{"compound": "UAgSi", "space_group": "#194", "method": "DFT (PBEsol)", "elastic constant C13 [GPa]": 77.22, "elastic constant C33 [GPa]": 164.2, "elastic constant C44 [GPa]": 79.72, "largest spin moment on one atom [μB]": 1.891, "Poisson's ratio (Hill average)": 0.311, "longitudinal speed of sound in a polycrystal [km/s]": 4.023}
{"compound": "Sc2OS2", "space_group": "#129", "method": "HSE06+D3(BJ)", "shear modulus (Hill average) [GPa]": 29.82, "Young's modulus (Hill average) [GPa]": 81.60, "elastic constant C11 [GPa]": 211.2, "elastic constant C12 [GPa]": 66.83, "elastic constant C13 [GPa]": 53.25, "elastic constant C33 [GPa]": 168.5}
{"compound": "La2Y4Li5Cd", "space_group": "#139", "method": "SevenNet-l3i5 (machine-learned potential)", "shear modulus (Hill average) [GPa]": 10.51, "Young's modulus (Hill average) [GPa]": 28.49, "elastic constant C11 [GPa]": 52.24, "elastic constant C12 [GPa]": 19.49, "elastic constant C13 [GPa]": 29.43, "elastic constant C33 [GPa]": 36.78}
{"compound": "TaAu5", "space_group": "#123", "method": "DFT (PBEsol)", "lowest optical phonon at the zone centre (negative if imaginary) [cm⁻¹]": 43.63}
{"compound": "Ti2TaC", "space_group": "P63/mmc", "method": "PET-MAD-S 1.6 (machine-learned potential)", "volume [Å³/atom]": 14.3}
{"compound": "IrCo12Ga3", "space_group": "#123", "method": "SevenNet-0 (machine-learned potential)", "shear modulus (Hill average) [GPa]": 57.73, "Young's modulus (Hill average) [GPa]": 156.9, "elastic constant C11 [GPa]": 220.8, "elastic constant C12 [GPa]": 162.8, "elastic constant C13 [GPa]": 169.2, "elastic constant C33 [GPa]": 227.0}
{"compound": "SnGe7C2", "space_group": "I-4m2", "method": "LDA (VWN)", "density of states within about 0.2 eV of the Fermi level [states/eV per atom]": 0.192}
{"compound": "SrMg4O5", "space_group": "#12", "method": "MACE-MPA-0 (machine-learned potential)", "bulk modulus [GPa]": 87}
{"compound": "Rb2Pb2AsP", "space_group": "#160", "system": "with the lattice vectors of Cs2Pb2AsP", "method": "r2SCAN+rVV10", "calculated smallest direct gap [eV]": 0.734}
{"compound": "Pd2Ge", "space_group": "#129", "system": "(001) biaxial strain, ε = -2.4%", "method": "DFT (r2SCAN)", "density of states within about 0.2 eV of the Fermi level [states/eV per atom]": 0.165, "energy relative to the unstrained cell [meV/atom]": 14.75, "mean in-plane stress, positive in tension [GPa]": -6.628}
{"compound": "Sc2InSe4Cl", "space_group": "#12", "method": "DFT (PBEsol)", "remark": "doubtful", "mean electronic relative permittivity": 13.65, "long-wavelength refractive index (mean over directions)": 3.695}
{"compound": "Mn3Pt5", "space_group": "#10", "system": "(001) biaxial strain, ε = -1%", "method": "HISS", "density of states within about 0.4 eV of the Fermi level [states/eV per atom]": 0.328, "largest spin moment on one atom [μB]": 4.380}
{"compound": "FeNi4Zn2Sn", "space_group": "#123", "method": "DFT (r2SCAN)", "remark": "not the ground state; doubtful", "orbital moment of the most magnetic element [μB]": 0.063}
{"compound": "Ruddlesden-Popper Ba2ZrO4", "space_group": "#139", "method": "DD-RSH-CAM", "calculated smallest direct gap [eV]": 6.079}
{"compound": "La2MnZnAs2S2", "space_group": "#115", "system": "+1% (100) biaxial strain, out-of-plane dimension fixed", "method": "hybrid DFT (HSE06)", "net magnetic moment [μB/atom]": 0.00}
{"compound": "Sc3MoCo4", "space_group": "#123", "method": "SevenNet-0 (machine-learned potential)", "volume [Å³/atom]": 14.8}
{"compound": "La3RuSn", "space_group": "#221", "method": "DFT (r2SCAN)", "density of states within about 0.2 eV of the Fermi level [states/eV per atom]": 0.508}
{"compound": "Zr2Sn2S5Se3", "space_group": "P3m1", "system": "at 2 GPa", "method": "SCAN+rVV10", "volume [Å³/atom]": 22.8}
{"compound": "ordered ScAs0.5Sb0.5", "space_group": "#166", "method": "MACE-MPA-0 (machine-learned potential)", "bulk modulus [GPa]": 73}
{"compound": "C7H5Br2NO2", "space_group": "P-1", "system": "+2% uniaxial strain along [010]", "method": "r2SCAN+D3(BJ)", "volume [Å³/atom]": 12.2, "measured": "unstrained C7H5Br2NO2 (P-1): volume 12.35 Å³/atom (293 K, diffraction)"}
{"compound": "C4H10", "space_group": "P21/c", "method": "HISS", "calculated smallest direct gap [eV]": 9.261}
{"compound": "C5H13O3P", "space_group": "#14", "system": "2 GPa", "method": "r2SCAN+D3(BJ)", "density [g/cm³]": 1.522, "mean distance to the nearest neighbour [Å]": 1.135, "shortest distance from H to its first shell of neighbours [Å]": 1.017, "longest distance from H to its first shell of neighbours [Å]": 1.094, "change in volume [%]": -13.65}
{"compound": "MgAl3", "space_group": "#139", "system": "with the lattice vectors of VAl3", "method": "DFT (PBEsol)", "elastic constant C13 [GPa]": 94.89, "elastic constant C33 [GPa]": 207.5, "elastic constant C44 [GPa]": 65.12, "Poisson's ratio (Hill average)": 0.303, "longitudinal speed of sound in a polycrystal [km/s]": 8.787, "transverse speed of sound in a polycrystal [km/s]": 4.668}
{"compound": "YAgCuSn", "space_group": "#216", "system": "with the lattice vectors of YAgCuPb", "method": "WC", "density of states within about 0.2 eV of the Fermi level [states/eV per atom]": 0.345}
{"compound": "TiCuB", "space_group": "#166", "method": "DFT-LDA", "density of states within about 0.2 eV of the Fermi level [states/eV per atom]": 0.535}
{"compound": "MgCdZn2O4", "space_group": "#160", "system": "(11-20) biaxial strain, ε = +1%", "method": "SCAN", "hole mass (harmonic mean over directions) [m_e]": 0.733}
{"compound": "CrSb3Se6S2", "space_group": "#12", "method": "r2SCAN+rVV10", "density of states within about 0.4 eV of the Fermi level [states/eV per atom]": 0.285, "spin polarisation near the Fermi level [%]": -2.89, "largest spin moment on one atom [μB]": 2.851}
{"compound": "C6H4F4Br2P2", "space_group": "#2", "system": "4.5 GPa", "method": "r2SCAN+D3(BJ)", "calculated band gap [eV]": 2.42}
{"compound": "MnCoPt2Ni2", "space_group": "P2/m", "method": "DFT-LDA", "remark": "doubtful: it includes the strain energy of another functional's geometry", "formation energy [eV/atom]": -0.01}
{"compound": "Sc2S", "space_group": "P63mc", "system": "at 1 GPa", "method": "MS0", "calculated band gap [eV]": 0.00}
{"compound": "Ag2B2S3Se", "space_group": "#1", "system": "ordered, space group P1, 42% unlike pairs", "method": "hybrid DFT (HSE06)", "formation energy [eV/atom]": -0.27}
{"compound": "SrCa2Cu9", "space_group": "#166", "method": "MACE-MPA-0 (machine-learned potential)", "volume [Å³/atom]": 17.0}